{"formula": "ordered Rb₀.₅K₀.₅H", "sg": "P4/mmm", "xc": "PET-OMAD-S (machine-learned potential)", "Voigt–Reuss–Hill shear modulus [GPa]": 9.85, "E_VRH [GPa]": 24.02, "largest normal-mode wavenumber at the simulation cell's Brillouin-zone center [1/cm]": 734.0, "ΔH_mix relative to KH (Fm-3m) and RbH (Fm-3m) [meV atom⁻¹]": 8.058, "ν (Hill average)": 0.220, "aggregate compressional wave velocity V_P [km/s]": 3.551}
{"formula": "ZnTe", "sg": "F-43m", "case": "+3% biaxial strain in the (001) plane", "xc": "DFT-PBEsol", "Voigt–Reuss–Hill shear modulus [GPa]": 23.42, "E_VRH [GPa]": 60.11, "total energy per atom referenced to zero strain [meV atom⁻¹]": 8.582, "average in-plane normal stress (+ tensile, − compressive) [GPa]": 1.738, "ν (Hill average)": 0.283, "expt.": "ZnTe (F-43m): Young's modulus 61 GPa (literature aggregate value); unstrained ZnTe (F-43m): shear modulus 23.5 GPa, Poisson's ratio 0.31"}
{"formula": "rock-salt AgBr", "sg": "Fm-3m", "case": "at 6 GPa", "xc": "PET-OMAD-S (machine-learned potential)", "Voigt–Reuss–Hill shear modulus [GPa]": 9.04, "E_VRH [GPa]": 26.11, "elastic stiffness constant C11 [GPa]": 128.0, "elastic stiffness constant C12 [GPa]": 54.34, "elastic stiffness constant C44 [GPa]": 1.50, "ν (Hill average)": 0.445, "expt.": "AgBr (Fm-3m) at ambient pressure: shear modulus 8.7 GPa (isotropic-solid value), Young's modulus 24.7 GPa, C12 33 GPa (single crystal, 293 K, ultrasonic), Poisson's ratio 0.401 (treated as isotropic solid); AgBr (rock-salt, Fm-3m) at ambient pressure: C11 56.3 GPa (single crystal, 300 K), C44 7.2 GPa (single crystal, 300 K)"}
{"formula": "ordered Ga₀.₂₅Al₀.₇₅Sb", "sg": "P-4m2", "xc": "PET-OMAD-S (machine-learned potential)", "Voigt–Reuss–Hill shear modulus [GPa]": 28.44, "E_VRH [GPa]": 71.10, "elastic stiffness constant C11 [GPa]": 91.17, "elastic stiffness constant C12 [GPa]": 16.15, "elastic stiffness constant C13 [GPa]": 34.64, "elastic stiffness constant C33 [GPa]": 73.61}
{"formula": "ordered Cd₀.₅Hg₀.₅S", "sg": "R3m", "xc": "PET-OMAD-S (machine-learned potential)", "Voigt–Reuss–Hill shear modulus [GPa]": 15.47, "E_VRH [GPa]": 42.71, "elastic stiffness constant C11 [GPa]": 86.36, "elastic stiffness constant C12 [GPa]": 49.65, "elastic stiffness constant C13 [GPa]": 43.29, "elastic stiffness constant C33 [GPa]": 90.42}
{"formula": "HgCu₂Ni", "sg": "P4/mmm", "xc": "PET-OMAD-S (machine-learned potential)", "Voigt–Reuss–Hill shear modulus [GPa]": 50.67, "E_VRH [GPa]": 136.5, "elastic stiffness constant C11 [GPa]": 188.9, "elastic stiffness constant C12 [GPa]": 134.7, "elastic stiffness constant C13 [GPa]": 123.7, "elastic stiffness constant C33 [GPa]": 195.0}
{"formula": "face-centered cubic Au", "xc": "EAM (force field)", "Voigt–Reuss–Hill shear modulus [GPa]": 30.07, "E_VRH [GPa]": 84.44, "elastic stiffness constant C11 [GPa]": 168.8, "elastic stiffness constant C12 [GPa]": 135.3, "elastic stiffness constant C44 [GPa]": 44.50, "ν (Hill average)": 0.404, "expt.": "shear modulus 28 GPa (fcc, 293 K), Young's modulus 78 GPa (isotropic), C11 190 GPa, C12 169.7 GPa (single crystal, 0 K), C44 42 GPa (fcc, 298 K), Poisson's ratio 0.42"}
{"formula": "Ca₂Si", "sg": "Fm-3m", "xc": "PET-OMAD-S (machine-learned potential)", "Voigt–Reuss–Hill shear modulus [GPa]": 23.05, "E_VRH [GPa]": 58.42, "elastic stiffness constant C11 [GPa]": 82.79, "elastic stiffness constant C12 [GPa]": 21.41, "elastic stiffness constant C44 [GPa]": 19.01, "ν (Hill average)": 0.267}
{"formula": "ZrSiC₂", "sg": "P3m1", "xc": "PET-OMat-S (machine-learned potential)", "Voigt–Reuss–Hill shear modulus [GPa]": 57.26, "E_VRH [GPa]": 153.5, "elastic stiffness constant C11 [GPa]": 265.6, "elastic stiffness constant C12 [GPa]": 99.56, "elastic stiffness constant C13 [GPa]": 117.0, "elastic stiffness constant C33 [GPa]": 247.2}
{"formula": "Cs₂GeF₆", "sg": "Fm-3m", "xc": "DFT-PBEsol", "Voigt–Reuss–Hill shear modulus [GPa]": 6.68, "E_VRH [GPa]": 17.71, "elastic stiffness constant C11 [GPa]": 25.84, "elastic stiffness constant C12 [GPa]": 12.65, "elastic stiffness constant C44 [GPa]": 6.73}
{"formula": "Sc3InC", "sg": "Pm-3m", "case": "on the lattice of Ti3InC", "xc": "DFT (LDA)", "Voigt–Reuss–Hill shear modulus [GPa]": 139.7, "E_VRH [GPa]": 349.5, "elastic stiffness constant C11 [GPa]": 461.3, "elastic stiffness constant C12 [GPa]": 120.0, "elastic stiffness constant C44 [GPa]": 122.2, "ν (Hill average)": 0.251}
{"formula": "cristobalite-type BPO4", "sg": "I-4", "xc": "PET-OMAD-S (machine-learned potential)", "Voigt–Reuss–Hill shear modulus [GPa]": 59.75, "E_VRH [GPa]": 131.9, "elastic stiffness constant C11 [GPa]": 143.8, "elastic stiffness constant C12 [GPa]": -38.52, "elastic stiffness constant C13 [GPa]": 42.00, "elastic stiffness constant C33 [GPa]": 153.8}